DFT results

Crystal & Symmetry & System & Functional & Remark & Magnetic moment per atom [μB/atom] & experiment \\
\hline
Mn₂SSe₂ & - & free-standing 2D crystal & r2SCAN+rVV10 & - & 1.60 & - \\
CoGa₂Ni & P4/mmm & (3+3) SL & WC & - & 0.04 & - \\
Co₂HfMn₂Zn & P4̄m2 & (2+2) SL & DFT-r2SCAN & - & 1.38 & - \\
Al₈CoFe₂Mn & P4/mmm & (1+1) SL & BEEF-vdW & - & 0.13 & - \\
AlB2-type chromium diboride & P6/mmm & - & LDA+SOC & - & 0.00 & - \\
Co₆TaTi & P4/nmm & (2+2) SL & DFT-r2SCAN & doubtful & 0.67 & - \\
ordered Cr₂As₀.₅P₀.₅ & P4/nmm & (2+2) SL & DFT-r2SCAN & not the ground state & 2.09 & - \\
Br₆CdCs₂Mn & P6̄m2 & (2+2) SL & DD-r2SCANH & not the ground state & 0.50 & - \\
Co2NiPtCu6 & Pm & - & DFT-PBEsol & - & 0.31 & - \\
Fe2CoPdNi4 & P4/mmm & 1 + 1 superlattice & DFT-HSE06 & - & 1.44 & - \\
AsCrMnP & P2₁ & (2+2) SL & DFT-PBEsol & - & 0.64 & - \\
ErGe₃Ir & I4mm & - & BEEF-vdW & - & 0.48 & - \\
LaCmBr₃Cl₃ & P6̄ & (1+1) SL & MVS & - & 0.88 & - \\
CoFe₂Mn & P4/mmm & (1+1) SL & PBEsol+SOC & - & 1.86 & - \\
Ag₂AlCl₆FeI₂ & P1 & (1+1) SL & DD-RSH-CAM & - & 0.42 & - \\
NiPt₂ & I4/mmm & - & TASK & - & 0.58 & - \\
L12 MnNi₃ & - & - & DFT-PBEsol & - & 1.13 & saturation moment per atom = 1.02 μB (atomically ordered) \\
CoFeGe₂Mn₄ & P4̄m2 & (2+2) SL & optB86b-vdW & doubtful & 0.62 & - \\
SbTeU & P4/nmm & - & WC & - & 0.84 & saturation moment per atom = 0.64 μB (5 K, spontaneous moment from easy-axis magnetisation) \\
CCrHfN & I4̄m2 & (1+1) SL & r2SCAN+rVV10 & - & 0.67 & - \\
CoRhZr₄ & P4/mmm & (1+1) SL & DFT (LDA) & - & 0.00 & - \\
AlCoGaSc₄Zn & R3m & (1+1) SL & DFT-r2SCAN & - & 0.08 & - \\
Co₂FeNi₂ & P4/m & (1+1) SL & BLYP & - & 1.41 & - \\
Mn2FeAl & P4/mmm & - & vdW-DF & - & 1.36 & - \\
ErIrSi₃ & I4mm & - & PBEsol+SOC & - & 0.48 & - \\
Co₂FeMn₂Ni₂Pt & Amm2 & (1+1) SL & DFT-r2SCAN & - & 1.86 & - \\
AgCo₈Fe & P2/m & (1+1) SL & DFT-r2SCAN & - & 1.75 & - \\
TmAl3 & Pm-3m & - & LDA+U & - & 0.33 & - \\
AgAuTi₂ & P2/m & (4+4) SL & v2-sregTM & - & 0.54 & - \\
ordered Hf₀.₅Ti₀.₅I₂.₅Br₀.₅ & Cm & (1+1) SL & rev-vdW-DF2+SOC & doubtful: the k-mesh, or the interpolation on it, may be too coarse & 0.10 & - \\
CrMn₂O₈W & Amm2 & (1+1) SL & r2SCAN0 & - & 0.83 & - \\
Cr₂Rh₃Ru₃Zn₄ & Pmmm & (2+2) SL & DFT-PBEsol & doubtful & 0.22 & - \\